{"formula": "Ni3O4", "sg": "Fd-3m", "case": "+2% biaxial strain in the (001) plane", "xc": "PET-OMat-S (machine-learned potential)", "remark": "without LO-TO splitting", "highest-frequency Γ mode without LO–TO splitting [cm⁻¹]": 565}
{"formula": "ZnHgCd2Se4", "sg": "Cm", "xc": "PET-OMat-S (machine-learned potential)", "remark": "without LO-TO splitting", "highest-frequency Γ mode without LO–TO splitting [cm⁻¹]": 202}
{"formula": "Bi2LaO4Cl", "sg": "P4/mmm", "xc": "PBEsol+D3(BJ)", "remark": "without LO-TO splitting", "highest-frequency Γ mode without LO–TO splitting [cm⁻¹]": 525}
{"formula": "Hg4SSeTe2", "sg": "P-42m", "xc": "DFT-PBEsol", "remark": "without LO-TO splitting", "highest-frequency Γ mode without LO–TO splitting [cm⁻¹]": 226}
{"formula": "Sr4As2O", "sg": "I4/mmm", "case": "+1.5% uniaxial strain along [110]", "xc": "DFT-PBEsol", "remark": "without LO-TO splitting", "highest-frequency Γ mode without LO–TO splitting [cm⁻¹]": 347}
{"formula": "CuPt-ordered In2PAs", "xc": "PBE+D3", "remark": "without LO-TO splitting", "highest-frequency Γ mode without LO–TO splitting [cm⁻¹]": 299}
{"formula": "NiW3", "sg": "Pm-3m", "xc": "EAM (force field)", "remark": "without LO-TO splitting", "highest-frequency Γ mode without LO–TO splitting [cm⁻¹]": 183}
{"formula": "rock-salt sodium iodide", "xc": "DFT-PBEsol", "remark": "without LO-TO splitting", "highest-frequency Γ mode without LO–TO splitting [cm⁻¹]": 119, "experimental value": "NaI (Fm-3m): highest zone-centre phonon = 115 cm⁻¹ (film, far-infrared transmission)"}
{"formula": "In2PSb", "sg": "P3m1", "xc": "DFT-PBE", "remark": "without LO-TO splitting", "highest-frequency Γ mode without LO–TO splitting [cm⁻¹]": 278}
{"formula": "tetragonal diplatinum silicide", "case": "+2.4% biaxial strain in the (110) plane", "xc": "DFT-r2SCAN", "remark": "without LO-TO splitting", "highest-frequency Γ mode without LO–TO splitting [cm⁻¹]": 303}
{"formula": "lithium metahafnate", "sg": "C2/m", "case": "+1% biaxial strain in the (001) plane", "xc": "DFT (LDA)", "remark": "without LO-TO splitting", "highest-frequency Γ mode without LO–TO splitting [cm⁻¹]": 658}
{"formula": "Hg2ClI", "sg": "I4mm", "case": "+3% uniaxial strain along [110]", "xc": "r2SCAN+D3(BJ)", "remark": "without LO-TO splitting", "highest-frequency Γ mode without LO–TO splitting [cm⁻¹]": 252}
{"formula": "Sn2KRbO3", "sg": "R-3m", "case": "-0.5% biaxial strain in the (0001) plane", "xc": "DFT-PBEsol", "remark": "without LO-TO splitting", "highest-frequency Γ mode without LO–TO splitting [cm⁻¹]": 687}
{"formula": "PbCd2SSe2", "sg": "I-4m2", "xc": "SevenNet-l3i5 (machine-learned potential)", "remark": "without LO-TO splitting", "highest-frequency Γ mode without LO–TO splitting [cm⁻¹]": 226}
{"formula": "In3PAs2", "sg": "P3m1", "xc": "DFT-PBEsol", "remark": "without LO-TO splitting", "highest-frequency Γ mode without LO–TO splitting [cm⁻¹]": 305}
{"formula": "bismuth oxyselenide", "sg": "I4/mmm", "case": "at 1.5 GPa", "xc": "MACE-MPA-0 (machine-learned potential)", "remark": "without LO-TO splitting", "highest-frequency Γ mode without LO–TO splitting [cm⁻¹]": 424}
{"formula": "Ca3Na2Te4", "sg": "P-43m", "xc": "DFT (LDA)", "remark": "without LO-TO splitting", "highest-frequency Γ mode without LO–TO splitting [cm⁻¹]": 234}
{"formula": "molybdenum(IV) selenide", "case": "free-standing 2D crystal, on the lattice of NbSe2", "xc": "PET-OMat-S (machine-learned potential)", "remark": "without LO-TO splitting", "highest-frequency Γ mode without LO–TO splitting [cm⁻¹]": 328}
{"formula": "InGa5P3As3", "sg": "P3m1", "xc": "GFN1-xTB (tight binding)", "remark": "without LO-TO splitting", "highest-frequency Γ mode without LO–TO splitting [cm⁻¹]": 356}
{"formula": "FeCl2", "sg": "R-3m", "xc": "r2SCAN+rVV10", "remark": "without LO-TO splitting", "highest-frequency Γ mode without LO–TO splitting [cm⁻¹]": 278}
{"formula": "GeSiO4", "sg": "Cmmm", "case": "+0.8% biaxial strain in the (001) plane", "xc": "SevenNet-l3i5 (machine-learned potential)", "remark": "without LO-TO splitting", "highest-frequency Γ mode without LO–TO splitting [cm⁻¹]": 836}
{"formula": "SiCl3", "sg": "C2/m", "xc": "DFT (LDA)", "remark": "without LO-TO splitting", "highest-frequency Γ mode without LO–TO splitting [cm⁻¹]": 619}
{"formula": "Sb2Se2Te", "case": "free-standing 2D crystal", "xc": "DFT (LDA)", "remark": "without LO-TO splitting", "highest-frequency Γ mode without LO–TO splitting [cm⁻¹]": 203}
{"formula": "AgLiCl2", "sg": "R-3m", "case": "+0.5% uniaxial strain along [0001]", "xc": "MACE-MPA-0+D3(BJ) (machine-learned potential)", "remark": "without LO-TO splitting", "highest-frequency Γ mode without LO–TO splitting [cm⁻¹]": 291}